1. WNi (space group P4/mmm), (110) surface, 7.5 Å film: PBE work function Φ 4.40 eV
2. ZnIn2 (space group I4/mcm), (101) surface, 10.8 Å film: PBE work function Φ 3.93 eV
3. TiAl3 (titanium trialuminide), thin (100)-oriented layer, slab thickness of about 10 Å: RPBE work function Φ 4.26 eV
4. rock-salt tantalum carbide (001), slab thickness = 8.9 Å: revPBE work function Φ 3.42 eV; vs measured: work function 4.3 eV ((001) face, experiment quoted from Aizawa)
5. MoTe2 (molybdenum ditelluride), V_Te[0] (site 2 of 2) in a sheet, 36-atom supercell: r2SCAN work function Φ 4.69 eV
6. CuInO2 (space group P3m1), (11-20) surface, 7.0 Å film: r2SCAN work function Φ 4.71 eV
7. orthorhombic scandium tantalum boride (ScTaB2) (space group Pmn21), (100) surface plane, slab thickness = 4.7 Å: PBEsol work function Φ 3.70 eV
8. hexagonal NbSeTe (space group P63mc), ultrathin sheet, 5-layer: LDA (remark: doubtful) work function Φ 5.34 eV
9. trigonal Pb3S2Se (11-20) (space group P-3m1), slab thickness = 6.3 Å: BLYP work function Φ 3.97 eV
10. W, (110) film, about 9 Å thick, with In for the outermost W: LDA work function Φ 4.21 eV
11. trigonal GeSSe (space group P3m1), ultrathin sheet, 1-layer slab: LDA (remark: doubtful) work function Φ 5.68 eV
12. monoclinic PtCu2 intermetallic (space group P21/m), (010) surface plane, slab thickness = 4.1 Å: PBEsol work function Φ 4.90 eV
13. α-molybdenum diboride (11-20), slab thickness = 10.6 Å: rev-vdW-DF2 work function Φ 5.47 eV
14. PtSe2 (platinum diselenide), As_Se in a sheet, 1 of 24 replaced: PBEsol (remark: doubtful) work function Φ 5.42 eV
15. FeSb2 (space group Pnnm), (010) surface, 12.9 Å film: r2SCAN (remark: doubtful) work function Φ 4.81 eV
16. TaO2 (space group I41/amd), (110) surface, 7.1 Å film: PBEsol (remark: doubtful) work function Φ 3.74 eV
17. PtGa, (110) film, about 10 Å thick, with Ge for the outermost Ga: r2SCAN+SOC work function Φ 4.90 eV
18. NiAg3 (space group Pm-3m), (111) surface, 9.2 Å film: PBEsol work function Φ 4.67 eV
19. hexagonal TiAl (titanium aluminide) (space group P-6m2), (11-20) surface plane, slab thickness = 8.5 Å: r2SCAN work function Φ 3.41 eV
20. tetragonal Mn2CoNi intermetallic (space group P4/mmm), (110) surface plane, slab thickness = 4.0 Å: BLYP (remark: doubtful) work function Φ 4.10 eV
21. monoclinic molybdenum cobalt sulfide (Mo2CoS4) (space group C2/m), (001) surface plane, slab thickness = 16.1 Å: PBE work function Φ 5.03 eV
22. TaWMo (space group Fmm2), (110) surface, 6.6 Å film: RPBE work function Φ 3.47 eV
23. trigonal tungsten molybdenum tantalum nitride (W2MoTaN4) (space group P3m1), (11-20) surface plane, slab thickness = 7.2 Å: PBE work function Φ 4.32 eV
24. orthorhombic hafnium zirconium niobium nitride (HfZrNbN3) (space group Imm2), (010) surface plane, slab thickness = 8.9 Å: PBEsol work function Φ 2.57 eV
25. NbAsP (space group C2/m), (100) surface, 4.0 Å film: PBE work function Φ 4.37 eV
26. rutile VO2 (space group P42/mnm), (100) surface, 4.6 Å film: PBE work function Φ 5.52 eV; vs measured: VO2 (P21/c): work function 4.81 eV
27. orthorhombic titanium tungsten silicide (TiWSi4) (space group F222), (110) surface plane, slab thickness = 6.1 Å: PBEsol work function Φ 4.35 eV
28. orthorhombic TaNbAsP (010) (space group Imm2), slab thickness = 5.1 Å: PBEsol work function Φ 4.54 eV
29. rhombohedral RhPt intermetallic (space group R-3m), (10-10) surface plane, slab thickness = 4.7 Å: PBEsol work function Φ 5.40 eV
30. hexagonal WN (tungsten mononitride) (space group P63mc), (10-10) surface plane, slab thickness = 7.5 Å: PBE work function Φ 4.09 eV; vs measured: WN (phase not stated): work function 5 eV
31. NiAl3 (space group C2/m), (010) surface, 6.9 Å film: WC work function Φ 3.99 eV
32. tetragonal barium copper arsenide (BaCu2As2) (space group I4/mmm), (100) surface plane, slab thickness = 6.3 Å: r2SCAN+D3(BJ) work function Φ 3.82 eV